Computed values

GeSn5C2 (space group R3m) by optPBE-vdW -> electronic DOS in a window of about ±0.2 eV centered on the Fermi energy 0.317 states/eV per atom
tetragonal AuCu2VSe4 (space group P-42m) by HISS+SOC -> K0 33 GPa
BaS2O6 (space group R3), on the lattice of CaS2O6 by DFT-r2SCAN -> computed electronic band gap 6.35 eV
rhombohedral ZrSn3S6Se2 (space group R-3m) by PET-MAD-S 1.6 (machine-learned potential) -> Voigt–Reuss–Hill shear modulus 25.43 GPa, Hill-averaged Young's modulus 63.60 GPa, single-crystal elastic constant C11 79.12 GPa, single-crystal elastic constant C12 26.05 GPa, single-crystal elastic constant C13 21.42 GPa, single-crystal elastic constant C33 86.51 GPa
YCl (space group R-3m) by OFR2 (remark: doubtful: a missing or small moment may come from starting with too little spin, or none) -> electronic DOS in a window of about ±0.2 eV centered on the Fermi energy 1.787 states/eV per atom, average vF 0.811 10⁵ m/s
cubic K2SiCl6 (space group Fm-3m) by WC -> formation energy from the elements -1.72 eV atom⁻¹
orthorhombic CoAl5 (space group Pmmm) by DFT-PBEsol -> K0 111 GPa
trigonal HfZr2S3Se3 (space group P3m1) by HSEsol -> computed electronic band gap 1.25 eV
Rb2AcYTe2S2 (space group P2/m) by DFT-r2SCAN (remark: doubtful) -> me* 0.49 m_e
AlB2-type zirconium boride, +6.75% [11-20]/[1-100] shear strain by DFT-r2SCAN -> electronic DOS in a window of about ±0.2 eV centered on the Fermi energy 0.096 states/eV per atom, energy relative to the unstrained structure 38.60 meV/atom, shear stress component 17.63 GPa
trigonal ordered ZrS1.25Te0.75 (space group P3m1) by HSE06+D3(BJ) -> computed electronic band gap 0.00 eV
AuCuGa2Te3Se (space group Cm) by DFT-PBEsol -> Voigt–Reuss–Hill shear modulus 21.56 GPa, Hill-averaged Young's modulus 57.49 GPa, ω_max(Γ) of the simulation cell 224.1 cm^-1, excess enthalpy over a mechanical mixture of I-42m AuCuGa2Te4 and I-42m AuCuGa2Se4 8.670 meV/atom, νH 0.333, vL (polycrystal) 3.592 km s⁻¹
hexagonal ordered Sn0.5Ge0.5 (space group P-6m2) by WC -> electronic DOS in a window of about ±0.2 eV centered on the Fermi energy 0.057 states/eV per atom
rhombohedral niobium subnitride (Nb2N) (space group R-3m) by PBEsol+DMFT -> computed electronic band gap 0.00 eV [lab value: Nb2N (hexagonal, P63/mmc): band gap = 0 eV (a metal, no gap)]
rhombohedral CsRbSn2O3 (space group R-3m), -2.4% equibiaxial strain in (10-10) by DFT-PBEsol -> V/N 23.5 Å³/atom
rhombohedral LaOH (space group R-3m), using the AcOH cell parameters by r²SCAN+D3(BJ) -> low-frequency dielectric constant 19.2
TiCd2 (space group P4/nmm), on the lattice of TiAg2 by OFR2 -> electronic DOS in a window of about ±0.2 eV centered on the Fermi energy 0.640 states/eV per atom
tetragonal Sr2La4Pd3Pt3 (space group I4/mmm) by optB88-vdW (remark: doubtful: it includes the strain energy of another functional's geometry) -> formation energy from the elements -0.99 eV atom⁻¹
monoclinic potassium aurate(III) (KAuO2) (space group C2/m) by HLE17 -> hole effective mass mh* harmonically averaged over directions 2.064 m_e
orthorhombic ordered Mg0.5Zn0.5Se (space group Pmn21) by LAK (remark: doubtful: it includes the strain energy of another functional's geometry) -> formation energy from the elements -1.04 eV atom⁻¹
tetragonal NaLiIn2Te4 (space group I-4), +1.5% [001]/[100] shear strain by PBEsol+D3(BJ) -> computed Eg^dir 1.445 eV
hexagonal SnFe3Ge2 (space group P6/mmm) by r²SCAN+SOC -> net magnetization 1.10 μ_B/atom
γ-TaNO by DFT-HSE06 -> computed electronic band gap 3.40 eV [lab value: band gap = 2.03 eV (powder, optical)]
monoclinic ZnSiPSb (space group Cc), -0.75% equibiaxial strain in (001) by DFT-r2SCAN -> lowest zone-center optical phonon frequency (negative if imaginary) 76.85 cm^-1
Ca2CN2Cl2 (space group C2/m) by DFT-r2SCAN -> formation energy from the elements -1.80 eV atom⁻¹
cubic Ni3Co (space group Pm-3m), using the Ni3Sn cell parameters by HISS (remark: doubtful: the run may have ended in a false, metastable or unconverged electronic or spin state) -> lowest zone-center optical phonon frequency (negative if imaginary) 187.1 cm^-1
B2PSb (space group P-4m2) by DFT-PBEsol -> lowest zone-center optical phonon frequency (negative if imaginary) 203.0 cm^-1, direction-averaged lattice contribution to the thermal conductivity at 300 K 194.7 W/(m K), basal-plane (⊥ c) lattice thermal conductivity at T = 300 K 221.1 W/(m K), c-axis κ_lat at 300 K 141.8 W/(m K), directionally averaged lattice thermal conductivity at 300 K without isotope scattering 256.6 W/(m K)
monoclinic Ca2ZrSnN4 (space group P2/m), under 2 GPa by MACE-MPA-0 (machine-learned potential) -> V/N 13.3 Å³/atom
GaCl (space group Cmcm), +0.8% uniaxial strain along [001] by rVV10 (remark: doubtful) -> unit-cell parameter b 11.24 angstrom
orthorhombic YTiNO2 (space group I212121) by WC -> computed electronic band gap 1.36 eV
rhombohedral magnesium germanium nitride (MgGeN2) (space group R-3m), ε_[11-20] = -1%, uniaxial by PBEsol+D3 -> computed Eg^dir 2.873 eV [lab value: MgGeN2 (Pna21): band gap = 4.28 eV (film, optical transmittance)]
trigonal ordered ZnS0.5Se0.5 (space group P3m1) by PBEsol+U -> relative energy vs. the R3m polymorph 2.74 meV/atom